DFT results

With hybrid DFT (HSE06), we obtain for monoclinic CsF$_{6}$Ge$_{2}$Rb (Pm) (remark: without LO-TO splitting) a highest zone-center phonon of 563 cm-1.
With DFT (r2SCAN), we obtain for CoNi5 (P4/mmm) (+0.8% uniaxial strain along [110]) (remark: without LO-TO splitting) a highest zone-center phonon of 295 cm-1.
With DFT (LDA), we obtain for tetragonal Ge$_{2}$Ti$_{2}$Y (I4/mmm) (remark: without LO-TO splitting) a highest zone-center phonon of 298 cm-1.
Calculations on rhombohedral CrF$_{6}$Sb (R$\bar{3}$) with hybrid DFT (HSE06) (remark: doubtful: it relaxed to a cell whose proportions differ from the given one's by over 8%; without LO-TO splitting) yield a highest zone-center phonon of 597 cm-1.
Calculations on tetragonal In$_{2}$Pd (I4/mcm) (+1.6% biaxial strain parallel to (100)) with MACE-MPA-0 (machine-learned potential) (remark: without LO-TO splitting) yield a highest zone-center phonon of 170 cm-1.
Calculations on monoclinic Au$_{5}$Ta (C2/m) with EAM (force field) (remark: doubtful: it relaxed to a cell whose proportions differ from the given one's by over 8%; without LO-TO splitting) yield a highest zone-center phonon of 126 cm-1.
Calculations on monoclinic Al$_{3}$Co$_{2}$Ni (C2/m) (ε$_{biax}$ = -4.5% in the (001) plane, all other strains zero) with PET-OMat-S (machine-learned potential) (remark: without LO-TO splitting) yield a highest zone-center phonon of 475 cm-1.
With PET-OMAD-S (machine-learned potential), we obtain for rhombohedral antimony (R$\bar{3}$m) (remark: without LO-TO splitting) a highest zone-center phonon of 134 cm-1. In experiments on it, the highest zone-centre phonon is 149.8 cm⁻¹ (A7 (Sb-I), 300 K, Raman spectroscopy).
Calculations on tetragonal Au$_{2}$CuIn (P4/mmm) with DFT (PBEsol) (remark: without LO-TO splitting) yield a highest zone-center phonon of 163 cm-1.
Calculations on hexagonal vanadium disilicide (+2.4% axial strain in the [11$\bar{2}$0] direction) with DFT (PBEsol) (remark: without LO-TO splitting) yield a highest zone-center phonon of 427 cm-1.
With DFT (r2SCAN), we obtain for trigonal Cd$_{2}$SSe$_{3}$Sn$_{2}$ (P3m1) (remark: without LO-TO splitting) a highest zone-center phonon of 238 cm-1.
With DFT (PBEsol), we obtain for rhombohedral BaIrLa$_{2}$ (R3m) (remark: without LO-TO splitting) a highest zone-center phonon of 137 cm-1.
Calculations on rhombohedral Cd$_{2}$HgMg$_{2}$Te$_{5}$ (R3m) (-3.6% biaxial strain parallel to (0001)) with hybrid DFT (HSE06) (remark: without LO-TO splitting) yield a highest zone-center phonon of 289 cm-1.
With hybrid DFT (HSE06), we obtain for tetragonal Rb$_{4}$SSe (P4/mmm) (remark: without LO-TO splitting) a highest zone-center phonon of 156 cm-1.
With DFT (PBEsol), we obtain for epsilon-Cu3Sn (Pmmn) (-3.6% biaxial strain in the (010) plane) (remark: without LO-TO splitting) a highest zone-center phonon of 252 cm-1.
Calculations on orthorhombic ClLaSe (Pnma) with DFT (PBEsol) (remark: without LO-TO splitting) yield a highest zone-center phonon of 236 cm-1.
With DFT (r2SCAN), we obtain for trigonal CdF$_{6}$GaIn (P312) (ε$_{biax}$ = +3.6% in the (0001) plane, all other strains zero) (remark: without LO-TO splitting) a highest zone-center phonon of 487 cm-1.
Calculations on cubic Fr$_{2}$I$_{6}$KY (Fm$\bar{3}$m) with PET-MAD-S 1.6 (machine-learned potential) (remark: without LO-TO splitting) yield a highest zone-center phonon of 157 cm-1.
With DFT (PBEsol), we obtain for rhombohedral STe$_{4}$Zn$_{5}$ (R3m) (under +1.12% shear between [11$\bar{2}$0] and [0001]) (remark: without LO-TO splitting) a highest zone-center phonon of 304 cm-1.
Calculations on rhombohedral HgTe$_{5}$Zn$_{4}$ (R3m) (pressurized to 2 GPa) with PET-OMat-S (machine-learned potential) (remark: without LO-TO splitting) yield a highest zone-center phonon of 195 cm-1.
Calculations on TiRuAl (Cmcm) with MACE-MPA-0 (machine-learned potential) (remark: without LO-TO splitting) yield a highest zone-center phonon of 346 cm-1.
Calculations on rhombohedral BiLi$_{2}$Rb (R3m) with PET-OMat-S (machine-learned potential) (remark: without LO-TO splitting) yield a highest zone-center phonon of 355 cm-1.
With DFT (PBEsol), we obtain for Ag2B2SeTe3 (C2) (+1.5% biaxial strain in the (001) plane) (remark: without LO-TO splitting) a highest zone-center phonon of 543 cm-1.
With hybrid DFT (HSE06), we obtain for cubic PdPtScY (F$\bar{4}$3m) (remark: without LO-TO splitting) a highest zone-center phonon of 214 cm-1.
With MACE-MPA-0 (machine-learned potential), we obtain for K2CdSiO4 (I-4) (remark: doubtful: it relaxed to a cell whose proportions differ from the given one's by over 8%; without LO-TO splitting) a highest zone-center phonon of 816 cm-1.
Calculations on tetragonal FeTa$_{5}$ (P4/mmm) (-2.4% biaxial strain parallel to (100)) with PET-OMat-S (machine-learned potential) (remark: without LO-TO splitting) yield a highest zone-center phonon of 219 cm-1.
With rVV10, we obtain for trigonal F$_{2}$HfN$_{2}$O$_{6}$ (P$\bar{3}$m1) (remark: doubtful: two programs disagree under rVV10; without LO-TO splitting) a highest zone-center phonon of 1080 cm-1.
With DFT (PBEsol), we obtain for tetragonal Al$_{3}$MnRh$_{2}$ (P4/mmm) (remark: without LO-TO splitting) a highest zone-center phonon of 408 cm-1.
Calculations on orthorhombic Hg$_{2}$MgTe$_{3}$ (Cmc2$_{1}$) with r2SCAN+D4 (remark: without LO-TO splitting) yield a highest zone-center phonon of 253 cm-1.
Calculations on Ir3Au (R-3m) with DFT (r2SCAN) (remark: without LO-TO splitting) yield a highest zone-center phonon of 201 cm-1.
With DFT (PBEsol), we obtain for monoclinic Ge$_{2}$HgMgTe$_{4}$ (P2/m) (lattice fixed to that of MgSn$_{2}$HgTe$_{4}$) (remark: without LO-TO splitting) a highest zone-center phonon of 175 cm-1.
Calculations on rhombohedral Cl$_{3}$GeH$_{4}$N (R3) with HSE06+D3 (remark: without LO-TO splitting) yield a highest zone-center phonon of 3458 cm-1.